Computed values

GGA-PBE gives NbWGeSi3 (Amm2) (+1.2% equibiaxial strain in (100)) a volume of 15.0 Å³/atom.

r²SCAN gives HfSiO4 (P2) (ε_[010] = -1.5%, uniaxial) a volume of 18.4 Å³/atom. As measured, unstrained HfSiO4 (I41/amd) has a volume of 10.73 Å³/atom (diffraction).

PBE+U gives ordered Cs1.5K0.5VF6 (P-4m2) a volume of 20.6 Å³/atom.

r²SCAN gives Mg14CdSb (P-6m2) a volume of 22.2 Å³/atom.

GGA-PBEsol predicts that In7P4As3 (Cm) has a volume of 26.4 Å³/atom.

GGA-PBEsol gives cubic perovskite PbSnO3 (Pm-3m) a volume of 13.6 Å³/atom. As measured, PbSnO3 (Fd-3m) has a volume of 15.39 Å³/atom (diffraction).

DFT-LDA gives ordered Sn0.4375Si0.5625 (R3m) (-4.5% equibiaxial strain in (0001)) a volume of 23.4 Å³/atom.

GGA-PBE predicts that ordered Pt2Ge0.25Si0.75 (P2/m) (+1% equibiaxial strain in (001)) has a volume of 16.3 Å³/atom.

DFT-LDA predicts that cubic SrTiO3 (Pm-3m) (+1% equibiaxial strain in (001)) has a volume of 11.7 Å³/atom. Measurements on unstrained SrTiO3 (Pm-3m) find a volume of 11.91 Å³/atom (diffraction).

CHGNet 0.3.0 (machine-learned potential) predicts that BaCrSb2 (I4/mmm) (6 GPa) has a volume of 26.5 Å³/atom.

revPBE+D3(BJ) gives PbSnAs2 (R3m) a volume of 33.3 Å³/atom.

MACE-MPA-0 (machine-learned potential) predicts that ordered ZnSn0.5Ge0.5O3 (R3) has a volume of 11.1 Å³/atom.

GGA-PBEsol gives ordered Ge0.25Si0.75 (Cmcm) (ε_[001] = +4.5%, uniaxial) a volume of 21.3 Å³/atom.

GGA-PBEsol predicts that La2NiAlO6 (P4/mmm) has a volume of 10.8 Å³/atom.

r²SCAN gives perovskite KZnF3 (Pm-3m) a volume of 13.3 Å³/atom. In experiments on KZnF3 (Pm-3m), the volume is 13.29 Å³/atom (diffraction).

GGA-PBEsol gives BaSc2ZrO6 (P4/mmm) a volume of 12.7 Å³/atom.

rigid-ion Morse (force field) predicts that CrFeO3 (R-3) has a volume of 9.7 Å³/atom.

AM05 predicts that calcite-type ScBO3 has a volume of 10.0 Å³/atom. As measured, it has a volume of 9.93 Å³/atom (diffraction).

GFN1-xTB (tight binding) gives ordered InP0.6As0.4 (Cm) (ε_[010] = +1.2%, uniaxial) a volume of 27.2 Å³/atom.

DFT-LDA predicts that ordered Cd0.5Zn0.5O (R-3m) has a volume of 11.0 Å³/atom.

AM05 predicts that Sn4Ge3Si5 (Cm) has a volume of 27.6 Å³/atom.

SevenNet-l3i5 (machine-learned potential) predicts that BaAlBO3F2 (P-62c) has a volume of 12.7 Å³/atom. Experiment gives BaAlBO3F2 (P63/m) a volume of 12.12 Å³/atom (diffraction).

PET-MAD-S 1.6 (machine-learned potential) predicts that GaSb3Se2Te4 (Cm) has a volume of 30.8 Å³/atom.

r²SCAN predicts that Cu2SiP2 (Pmmm) has a volume of 15.2 Å³/atom.

GGA-PBE gives Ta2Si3C2Ge3 (Imm2) a volume of 16.3 Å³/atom.

GGA-PBEsol predicts that TaWC2 (R-3m) has a volume of 10.5 Å³/atom.

GGA-PBE gives PbFCl (P63/mmc) (ε_[0001] = -1%, uniaxial) a volume of 21.8 Å³/atom. Experiment gives unstrained PbFCl (P4/nmm) a volume of 20.31 Å³/atom (diffraction).

GGA-PBE gives Fe4SnSi3 (R3) (+0.5% uniaxial strain along [0001]) a volume of 12.5 Å³/atom.

GGA-PBE predicts that K2HgO2 (I4/mmm) (-3% equibiaxial strain in (110)) has a volume of 20.8 Å³/atom. As measured, unstrained K2HgO2 (I4/mmm) has a volume of 21.42 Å³/atom (diffraction).

CHGNet 0.3.0 (machine-learned potential) gives ScGa (Pm-3m) a volume of 18.8 Å³/atom. As measured, ScGa (Cmcm) has a volume of 19.98 Å³/atom (diffraction).

DFT-LDA predicts that CuO (P42/mmc) has a volume of 10.3 Å³/atom. Experiment gives CuO (C2/c) a volume of 10.11 Å³/atom (diffraction).

GGA-PBEsol predicts that MnCoF4 (Cmmm) (-1.6% uniaxial strain along [100]) has a volume of 11.9 Å³/atom.